As measured, unstrained BCo2 (tetragonal CuAl2-type, I4/mcm) has an ordered moment of 0.8 μB (for Co). With r2SCAN-L, we obtain for BCo$_{2}$ [No. 194] (using the Pt$_{2}$B cell parameters) a N(E) within ~0.2 eV of E$_{F}$ of 0.890 states/eV per atom, an electron spin polarization in an energy window around E$_{F}$ of -59.28 % and a largest atomic spin magnetic moment of 1.354 μB. Calculations on NiSnZr [No. 63] with r2SCAN+D3(BJ) yield a N(E) within ~0.2 eV of E$_{F}$ of 0.716 states/eV per atom. Calculations on FeNiPt$_{2}$ [No. 123] (under biaxial strain of +1.5% in the (001) plane, other dimensions fixed) with rMS-RPBEl yield a N(E) within ~0.2 eV of E$_{F}$ of 0.673 states/eV per atom, a ⟨v$_{F}$⟩ of 4.016 10⁵ m/s, an electron spin polarization in an energy window around E$_{F}$ of -55.99 %, a largest atomic spin magnetic moment of 3.379 μB, a strain-induced change in total energy of 8.950 meV per atom and a direction-averaged in-plane stress σ$_{ip}$ (positive for tension) of 7.277 GPa. Calculations on B2 MnNi [No. 221] ((001) plane strained biaxially by +1%) with OFR2 yield a N(E) within ~0.2 eV of E$_{F}$ of 0.659 states/eV per atom, a ⟨v$_{F}$⟩ of 3.516 10⁵ m/s, an electron spin polarization in an energy window around E$_{F}$ of -55.78 %, a largest atomic spin magnetic moment of 3.613 μB, a strain-induced change in total energy of -1.664 meV per atom and a direction-averaged in-plane stress σ$_{ip}$ (positive for tension) of -0.180 GPa. With PBEsol, we obtain for Al$_{5}$Co$_{2}$Ni [No. 166] (P = 1.5 GPa) a N(E) within ~0.2 eV of E$_{F}$ of 0.827 states/eV per atom, an electron spin polarization in an energy window around E$_{F}$ of -48.06 % and a largest atomic spin magnetic moment of 1.245 μB. Calculations on monoclinic NbTe$_{2}$ ((010) plane strained biaxially by +4.5%) with rSCAN yield a N(E) within ~0.2 eV of E$_{F}$ of 0.439 states/eV per atom. Calculations on Al$_{2}$Li$_{3}$PdZr$_{2}$ [No. 156] (using the Zr$_{2}$PdCu$_{3}$Al$_{2}$ cell parameters) with HSE06 yield a N(E) within ~0.2 eV of E$_{F}$ of 0.489 states/eV per atom. Calculations on W2Ru [Cmcm] with r2SCAN+SOC yield a N(E) within ~0.2 eV of E$_{F}$ of 0.790 states/eV per atom. Calculations on Ge$_{4}$PdPt$_{3}$ [No. 6] with HSE06 yield a N(E) within ~0.2 eV of E$_{F}$ of 0.232 states/eV per atom. Calculations on Au$_{6}$GaZn [No. 65] with PBEsol yield a N(E) within ~0.2 eV of E$_{F}$ of 0.290 states/eV per atom. With PBEsol, we obtain for Hf$_{3}$Ti$_{2}$W [No. 123] a N(E) within ~0.2 eV of E$_{F}$ of 1.871 states/eV per atom. Calculations on Hf2CS MAX phase [P63/mmc] (-3% biaxial strain in the (0001) plane) with BEEF-vdW yield a N(E) within ~0.2 eV of E$_{F}$ of 0.168 states/eV per atom, a strain-induced change in total energy of 29.81 meV per atom and a direction-averaged in-plane stress σ$_{ip}$ (positive for tension) of -11.06 GPa. Calculations on HfNi$_{3}$Si$_{4}$ [No. 6] ((010) plane strained biaxially by -4.5%) with WC yield a N(E) within ~0.2 eV of E$_{F}$ of 0.465 states/eV per atom. With r²SCAN, we obtain for Zr5AlC2 [P-6m2] a N(E) within ~0.2 eV of E$_{F}$ of 0.391 states/eV per atom. With TASK, we obtain for Cu$_{4}$Nb$_{2}$Ti$_{3}$ [No. 164] (using the Nb$_{2}$Ti$_{3}$Mo$_{4}$ cell parameters) a N(E) within ~0.2 eV of E$_{F}$ of 1.261 states/eV per atom. With r²SCAN, we obtain for Pt5PdZn4 [P4/mmm] a N(E) within ~0.2 eV of E$_{F}$ of 0.387 states/eV per atom. Calculations on ordered LaCuAl$_{0.5}$In$_{0.5}$Ga$_{2}$ [No. 25] ((100) plane strained biaxially by +1.5%) with r²SCAN yield a N(E) within ~0.2 eV of E$_{F}$ of 0.272 states/eV per atom, a strain-induced change in total energy of 4.752 meV per atom and a direction-averaged in-plane stress σ$_{ip}$ (positive for tension) of 2.496 GPa. Calculations on AsB$_{3}$Sb$_{2}$ [No. 8] with BEEF-vdW (remark: doubtful: it relaxed to a cell whose proportions differ from the given one's by over 8%) yield a N(E) within ~0.2 eV of E$_{F}$ of 0.126 states/eV per atom. Calculations on CoNi$_{5}$ [No. 123] with HSE06 yield a N(E) within ~0.2 eV of E$_{F}$ of 0.438 states/eV per atom, an electron spin polarization in an energy window around E$_{F}$ of -54.46 % and a largest atomic spin magnetic moment of 2.143 μB. Calculations on Mn2NiAl3 [P4/mmm] with SOGGA yield a N(E) within ~0.2 eV of E$_{F}$ of 0.496 states/eV per atom, an electron spin polarization in an energy window around E$_{F}$ of -29.65 %, a largest atomic spin magnetic moment of 2.139 μB, an E$_{MCA}$ (positive: easy axis, negative: easy plane) of 0.118 meV per atom, a MAE density (easy axis if positive) of 1.539 MJ/m³ and an orbital moment of the most magnetic element of 0.029 μB. With HSE06, we obtain for InTe [Fm-3m] (+2.4% uniaxial strain along [111], other dimensions held) a N(E) within ~0.2 eV of E$_{F}$ of 0.452 states/eV per atom and a ⟨v$_{F}$⟩ of 10.15 10⁵ m/s. With r2SCAN+SOC, we obtain for Au$_{2}$CdMn [No. 225] a N(E) within ~0.2 eV of E$_{F}$ of 0.350 states/eV per atom, a largest atomic spin magnetic moment of 4.200 μB and a maximum on-site orbital magnetic moment (absolute value) of 0.016 μB. Calculations on Cu$_{2}$MgZn$_{6}$ [No. 12] with r²SCAN yield a N(E) within ~0.2 eV of E$_{F}$ of 0.220 states/eV per atom. Calculations on Pd$_{6}$ScTi [No. 123] ((001) plane strained biaxially by -2%) with r²SCAN (remark: doubtful) yield a N(E) within ~0.2 eV of E$_{F}$ of 0.394 states/eV per atom. Calculations on Fe$_{3}$Ir [No. 194] ((0001) plane strained biaxially by +1.5%) with PBEsol yield a N(E) within ~0.2 eV of E$_{F}$ of 1.233 states/eV per atom, a strain-induced change in total energy of 10.27 meV per atom and a direction-averaged in-plane stress σ$_{ip}$ (positive for tension) of 9.919 GPa. In the lab, unstrained Fe0.5Co0.5 (B2, Pm-3m) shows an ordered moment of 3 μB (for Fe, ordered alloy, approximate value, polarised neutron diffraction). Calculations on CoFe [No. 67] (+3.38% shear, axes [010] and [100]) with LDA yield a N(E) within ~0.2 eV of E$_{F}$ of 1.294 states/eV per atom, a ⟨v$_{F}$⟩ of 2.526 10⁵ m/s, an electron spin polarization in an energy window around E$_{F}$ of -49.84 % and a largest atomic spin magnetic moment of 2.321 μB. With r2SCAN+rVV10, we obtain for S$_{4}$Se$_{2}$Sn$_{2}$W [No. 12] a N(E) within ~0.2 eV of E$_{F}$ of 0.447 states/eV per atom. Calculations on VPd3 [Pm-3m] with rSCAN (remark: doubtful: the cells may be in different spin or electronic states, so their differences needn't come from the stated change) yield a N(E) within ~0.2 eV of E$_{F}$ of 1.208 states/eV per atom, a ⟨v$_{F}$⟩ of 2.344 10⁵ m/s, an electron spin polarization in an energy window around E$_{F}$ of 78.91 % and a largest atomic spin magnetic moment of 1.667 μB. With r2SCAN+D4, we obtain for Al$_{2}$CCd [No. 194] a N(E) within ~0.2 eV of E$_{F}$ of 0.283 states/eV per atom. With LDA, we obtain for CuNb$_{8}$ [No. 139] a N(E) within ~0.2 eV of E$_{F}$ of 1.044 states/eV per atom. With SCAN, we obtain for GaLiYb [No. 187] a N(E) within ~0.2 eV of E$_{F}$ of 0.630 states/eV per atom. With r²SCAN, we obtain for Ge$_{3}$Pb$_{2}$ [No. 160] a N(E) within ~0.2 eV of E$_{F}$ of 0.138 states/eV per atom.